HSE06@PBE predicts that Ge1 N8 Si4 Sn1 in No. 6 (+2.4% biaxial strain in the (001) plane) has a calculated E_gap of 3.77 eV.
GW (G₀W₀@PBE) predicts that Cd1 S3 Se1 Zn3 in No. 160 has a calculated minimum direct energy gap of 2.419 eV.
As measured, unstrained SiC (24-layer polytype, R3m) has a volume of 10.37 Å³/atom (diffraction). DFT (LDA) predicts that 24R-carborundum (+0.75% uniaxial strain along [0001]) has a cell volume per atom of 10.3 Å3/atom.
DFT-PBEsol gives Al2PAs in R3m (at 6 GPa) a cell volume per atom of 20.3 Å3/atom.
PBE+D3(BJ) predicts that Se8 Sn1 Ta1 Ti2 in No. 10 (at 1 GPa) has a cell volume per atom of 21.9 Å3/atom.
DFT-PBEsol predicts that L12 Fe3Ga in Pm-3m (+0.75% biaxial strain in the (001) plane) has a D_calc of 8.300 g/cc, a mean nearest-neighbour (NN) spacing of 2.552 angstrom, a minimum first-shell distance around Ga of 2.552 angstrom, a maximum first-shell Ga–neighbour separation r_max of 2.578 angstrom and an out-of-plane strain normal to (001) of -1.268 %.
DFT-PBEsol gives W6Ag in Fmmm (-1.6% biaxial strain in the (100) plane) a maximum first-shell Ag–neighbour separation r_max of 3.205 angstrom and an out-of-plane strain normal to (100) of 1.596 %.
DFT-PBE gives Li1 Nb2 O6 Rb1 in No. 155 (remark: doubtful: it includes the strain energy of another functional's geometry) a formation energy from the elements of -2.37 eV atom⁻¹.